First-principles data

With GGA-PBE, we obtain for Al6 Ir1 Ni2 Pt1 Rh2 (I4mm, No. 107) a volume of 13.3 Å³/atom. Calculations on K4PbI6 (Pbam) with GGA-PBEsol yield a volume of 40.6 Å³/atom. With GGA-PBEsol, we obtain for Mo1 Ru1 (P-6m2, No. 187) a volume of 14.3 Å³/atom. As measured, InSb (F-43m) has a volume of 34.12 Å³/atom (diffraction). Calculations on zinc-blende InSb (F-43m) with PET-OMAD-S+D3(BJ) (machine-learned potential) yield a volume of 33.3 Å³/atom. With rev-vdW-DF2, we obtain for I6 Na2 Re1 (R-3, No. 148) a volume of 35.7 Å³/atom. With GGA-PBEsol, we obtain for Al1 Ga3 O6 (Cm, No. 8) a volume of 10.2 Å³/atom. When MnP (Pnma) is measured, the volume is 12.34 Å³/atom (diffraction). With CHGNet 0.3.0 (machine-learned potential), we obtain for MnP (manganese phosphide) (Pnma, No. 62) a volume of 11.9 Å³/atom. With GGA-PBEsol, we obtain for Hf1 O6 Sr2 Ti1 (I4/m, No. 87) a volume of 12.6 Å³/atom. Calculations on As1 P1 Ta1 (C2/m, No. 12) with GGA-PBEsol yield a volume of 16.7 Å³/atom. When TiO2 (P42/mnm) is measured, the volume is 10.41 Å³/atom (diffraction). With SevenNet-l3i5 (machine-learned potential), we obtain for TiO2 (titanium dioxide) (Pnma, No. 62) a volume of 17.1 Å³/atom. With PET-OMAD-S (machine-learned potential), we obtain for Ga3Al2P5 (R3m) a volume of 20.3 Å³/atom. Calculations on Bi3 Br3 Ga1 (Pm-3m, No. 221) with GGA-PBE yield a volume of 33.9 Å³/atom. Calculations on Al3 As2 Y2 (C2/m, No. 12) with GGA-PBEsol yield a volume of 19.7 Å³/atom. With PET-MAD-S 1.6 (machine-learned potential), we obtain for C3 Si5 (P-43m, No. 215) a volume of 12.5 Å³/atom. In experiments on SrZrO3 (Pnma), the volume is 13.79 Å³/atom (diffraction). Calculations on tetragonal strontium zirconate with GGA-PBEsol yield a volume of 13.7 Å³/atom. In the lab, TiN (Fm-3m) shows a volume of 9.51 Å³/atom (diffraction). Calculations on rock-salt TiN (Fm-3m) with GGA-PBEsol yield a volume of 9.3 Å³/atom. With MACE-MPA-0 (machine-learned potential), we obtain for Al1 As3 Ga2 (Cc, No. 9) a volume of 23.6 Å³/atom. With r²SCAN, we obtain for zincblende SiGe a volume of 21.3 Å³/atom. Calculations on Fe2 Mn1 (Fmmm, No. 69) with PET-OMat-S (machine-learned potential) yield a volume of 11.2 Å³/atom. Calculations on Mg3ZnSi4N8 (P1) with GGA-PBEsol yield a volume of 10.6 Å³/atom. Calculations on Al2 C1 S1 (R-3m, No. 166) with PET-MAD-S 1.6 (machine-learned potential) yield a volume of 11.9 Å³/atom. With DFT-LDA, we obtain for Al2 La1 Pb2 (P-3m1, No. 164) a volume of 26.7 Å³/atom. With PET-OMat-S (machine-learned potential), we obtain for AuGaAl (F-43m) a volume of 19.0 Å³/atom. With PBEsol+U, we obtain for O6 Sr2 Te1 Zn1 (Fm-3m, No. 225) a volume of 12.2 Å³/atom.